## SnC2Si9 in P3, No. 143, (0001) biaxial strain, ε = -1%
GFN1-xTB (tight binding) results
directional harmonic mean hole mass ⟨1/mh*⟩⁻¹: 0.712 m_e
strain-induced change in total energy: 2.858 meV per atom
⟨σ∥⟩ (tension positive): -2.536 GPa

## PbSrZrSnO6 in F-43m, No. 216
r2SCAN+rVV10 results
volume per atom: 13.8 Å³ per atom

## Ta4NiAl11 in C222, No. 21, (001) biaxial strain, ε = +2%
EAM (force field) results
remark: doubtful: it relaxed to a cell whose proportions differ from the given one's by over 8%
strain-induced change in total energy: 7.120 meV per atom
⟨σ∥⟩ (tension positive): 3.193 GPa

## SiGe3O8 in C2, No. 5
PBE results
theoretical minimum direct band gap: 3.904 eV

## Ge2Ti2Te5 in P-3m1, -1% uniaxial strain along [11-20]
rev-vdW-DF2 results
volume per atom: 25.8 Å³ per atom

## LiAuGa2 in Fm-3m, No. 225
PBEsol results
formation energy from the elements: -0.35 eV per atom

## CsCl-type thallium monoiodide in Pm-3m, No. 221
PBE results
a-axis length: 4.278 angstrom
density ρ: 7.025 g cm⁻³
mean NN distance: 3.705 angstrom
measured: a = 4.18 Å (CsCl type), density 7.37 g/cm³ (high-temperature cubic, powder, 293 K, X-ray density, X-ray diffraction)

## 2H delafossite copper aluminum dioxide
SevenNet-l3i5 (machine-learned potential) results
lowest zone-center optical phonon frequency (negative if imaginary): 71.12 cm⁻¹

## yttrium sesquioxide in R-3c, No. 167
HSE06 results
theoretical E_gap: 6.08 eV
measured: Y2O3 (Ia-3): band gap 5.7 eV

## Ga2SeS in P-6m2, No. 187, (0001) biaxial strain, ε = -3.6%
HSE06@PBE results
theoretical minimum direct band gap: 3.016 eV

## HfZr3C3N in R3m, No. 160
PET-OMat-S (machine-learned potential) results
remark: without LO-TO splitting
maximum zone-center phonon frequency (no LO-TO splitting): 662 cm⁻¹

## Ca2GdAu14Sb in P3m1, No. 156
PBE+U results
net magnetization: 0.41 Bohr magnetons per atom

## V6OsGe in Pm-3, No. 200, -1.5% [110] uniaxial strain
PBE results
density of states N(E) averaged over approximately EF ± 0.2 eV: 0.858 states/eV per atom
strain-induced change in total energy: 2.407 meV per atom
longitudinal stress in uniaxial tension (+) or compression (−): -3.693 GPa

## AlB2N3 in P63/mmc, at 6 GPa
PBE0@PBE results
theoretical minimum direct band gap: 3.929 eV

## Nb3WPd4Si4 in Pm, No. 6
MACE-MPA-0 (machine-learned potential) results
lowest zone-center optical phonon frequency (negative if imaginary): 79.62 cm⁻¹

## TiO2 in P3121, +1.5% uniaxial strain along [0001]
PBE results
volume per atom: 20.2 Å³ per atom
measured: unstrained TiO2 (P42/mnm): volume 10.39 Å³/atom (diffraction)

## PbCaTiZrO6 in F-43m
MACE-MPA-0 (machine-learned potential) results
volume per atom: 13.4 Å³ per atom

## SiPb in P6_3mc, No. 186, in the SiIn lattice
RPBE results
density of states N(E) averaged over approximately EF ± 0.2 eV: 0.275 states/eV per atom
⟨vF⟩: 4.844 10⁵ m/s

## dipalladium silicide in Pnnm, No. 58, at 5 GPa
r2SCAN results
longest Si–neighbour distance in the first coordination sphere: 2.806 angstrom
change in cell volume: -3.455 %

## MgZnO2 in Pm, -1% biaxial strain in the (010) plane
PBE results
directional harmonic mean hole mass ⟨1/mh*⟩⁻¹: 0.933 m_e
strain-induced change in total energy: 1.508 meV per atom
⟨σ∥⟩ (tension positive): -1.689 GPa

## silicon(IV) oxide in C2, No. 5, (001) biaxial strain, ε = -1%
CHGNet 0.3.0+D3(BJ) (machine-learned potential) results
volume per atom: 16.9 Å³ per atom
measured: unstrained SiO2 (P3221): volume 12.54 Å³/atom (diffraction)

## AuAlSe2, two-dimensional crystal, +1.5% in-plane biaxial strain
PBE results
remark: doubtful
ionisation energy: 5.32 eV

## BaCaTi2O6 in P4/mmm, No. 123
r2SCAN results
volume per atom: 12.1 Å³ per atom

## rock-salt sodium fluoride, at 2 GPa
PBEsol results
volume per atom: 12.1 Å³ per atom
measured: NaF (Fm-3m) at ambient pressure: volume 12.49 Å³/atom (341 K, diffraction)